Within PBE0, CsRbSiO3 (space group C2/m) is found to have a calculated least direct gap of 6.24 eV, a density of 4.00 g/cm³ and an energy above competing phases of 34 meV/atom.
BaMo6O12 (space group R-3) was studied in hybrid DFT (HSE06), where its calculated least direct gap equals 2.53 eV and its calculated band gap with spin-orbit coupling equals 2.36 eV.
MgSb2 (space group I4122) was studied in r2SCANh, where its calculated least direct gap equals 1.60 eV, its density equals 4.76 g/cm³ and its energy above competing phases equals 23 meV/atom.
Within hybrid DFT (HSE06), CrBS3 (space group R-3c) is found to have a calculated least direct gap of 1.69 eV.
Within hybrid DFT (HSE06), r-boron nitride is found to have a calculated least direct gap of 6.10 eV. As measured, BN (hexagonal (layered), P63/mmc) has a smallest direct gap of 6.42 eV (film, 300 K, photocurrent excitation spectroscopy).
Ba2ZrTeO6 (space group Fm-3m) was studied in hybrid DFT (HSE06), where its calculated least direct gap equals 3.13 eV and its calculated band gap with spin-orbit coupling equals 2.87 eV.
Within hybrid DFT (HSE06), HfGeBr4Cl2 (space group Cm) is found to have a calculated least direct gap of 4.22 eV.
zircon-type ZrSiO4 was studied in hybrid DFT (HSE06), where its calculated least direct gap equals 6.77 eV, its calculated band gap with spin-orbit coupling equals 6.49 eV, its density equals 4.66 g/cm³ and its energy above competing phases equals -20 meV/atom. In the lab, ZrSiO4 (I41/amd) shows a band gap of 6.5 eV (body-centred tetragonal, approximate experimental value) and a density of 4.669 g/cm³ (zircon, 298 K, X-ray diffraction).